Compound & Symmetry & Case & Functional & Remark & Mean atomic volume [Å³/atom] & expt. \\
\hline
LiBiV$_{2}$O$_{7}$ & P2$_{1}$ & - & PBE+U & - & 16.5 & - \\
WCrO$_{6}$ & P4/mmm & at 3 GPa & DFT (PBEsol) & - & 12.6 & - \\
Sr$_{2}$OS & R$\bar{3}$m & - & WC & - & 21.4 & - \\
SiGe & Pmma & - & GFN1-xTB (tight binding) & - & 23.1 & - \\
LiLaF$_{4}$ & P$\bar{6}$m2 & - & PBE+D3(BJ) & - & 12.3 & - \\
Cu5NiF8 & R-3m & - & PBE+U & - & 13.0 & - \\
WMoS$_{4}$ & P$\bar{6}$m2 & +1.5% biaxial strain in the (0001) plane & PBE+D3(BJ) & - & 17.8 & - \\
HfZrN$_{2}$ & P$\bar{6}$m2 & +1.5% biaxial strain in the (10-10) plane & DFT (PBEsol) & - & 11.8 & - \\
Ti$_{2}$CSi & Pmmn & - & PET-OMAD-S (machine-learned potential) & - & 12.9 & - \\
TiW$_{2}$NbC$_{4}$ & Pmm2 & - & MACE-MPA-0 (machine-learned potential) & - & 10.7 & - \\
Na$_{4}$MgTe$_{2}$Cl$_{2}$ & I4/mmm & -0.75% uniaxial strain along [110] & SevenNet-l3i5 (machine-learned potential) & - & 25.9 & - \\
In$_{2}$SbAs & F$\bar{4}$3m & - & PET-OMat-S (machine-learned potential) & - & 33.1 & - \\
SrCaHf$_{2}$O$_{6}$ & I$\bar{4}$2m & -2.4% biaxial strain in the (001) plane & PET-MAD-S 1.6 (machine-learned potential) & - & 12.8 & - \\
AuCo$_{4}$GaS$_{8}$ & F$\bar{4}$3m & at 4 GPa & PET-OMat-S (machine-learned potential) & - & 15.8 & - \\
Ge$_{3}$Si$_{7}$ & Imm2 & +1.5% biaxial strain in the (001) plane & DFT (r2SCAN) & - & 21.2 & - \\
niobium tetratelluride & P4/mcc & - & PET-OMAD-S (machine-learned potential) & - & 28.7 & volume = 28.88 Å³/atom (diffraction) \\
Al$_{2}$NP & P3m1 & - & AM05 & - & 15.1 & - \\
CaMn$_{2}$S$_{3}$ & P$\bar{3}$m1 & - & DFT (r2SCAN) & - & 19.3 & - \\
rhombohedral tetraaluminium tricarbide & - & -1.5% biaxial strain in the (0001) plane & DFT (r2SCAN) & - & 11.1 & unstrained Al4C3 (R-3m): volume = 11.42 Å³/atom (diffraction) \\
Ga2Te5 & I4/m & - & PET-MAD-S 1.6 (machine-learned potential) & - & 32.5 & - \\
Zr$_{3}$TiSe$_{8}$ & P$\bar{4}$3m & - & MACE-MPA-0 (machine-learned potential) & - & 23.8 & - \\
Zr$_{4}$Co$_{7}$Ge$_{6}$ & Im$\bar{3}$m & - & revPBE & - & 14.6 & - \\
AlB$_{2}$N$_{3}$ & R32 & - & DFT (LDA) & - & 9.7 & - \\
B2 FeCo & Pm$\bar{3}$m & - & DFT (r2SCAN) & - & 11.4 & volume = 11.66 Å³/atom (diffraction) \\
cubic perovskite strontium manganese trioxide & - & - & SevenNet-0 (machine-learned potential) & not the ground state & 11.7 & SrMnO3 (P63/mmc): volume = 11.64 Å³/atom (diffraction) \\
TiZrO$_{4}$ & P$\bar{4}$m2 & - & SevenNet-0 (machine-learned potential) & - & 10.9 & - \\
h-BN & P63/mmc & -0.8% uniaxial strain along [11-20] & DFT (LDA) & - & 8.6 & unstrained BN (P63/mmc): volume = 9.04 Å³/atom (diffraction) \\
Na$_{2}$TaNbO$_{6}$ & R3 & - & DFT (PBE) & - & 13.2 & - \\
ThReB$_{4}$ & Cmmm & -1% biaxial strain in the (001) plane & MACE-MPA-0 (machine-learned potential) & - & 11.0 & - \\
WMoSe$_{3}$Te & P3m1 & - & PBE+D3(BJ) & - & 20.7 & - \\
VHf$_{2}$NbO$_{8}$ & Cmm2 & - & MACE-MPA-0 (machine-learned potential) & - & 12.3 & - \\
CaCdSn & P-62m & - & PET-MAD-S 1.6 (machine-learned potential) & - & 26.4 & - \\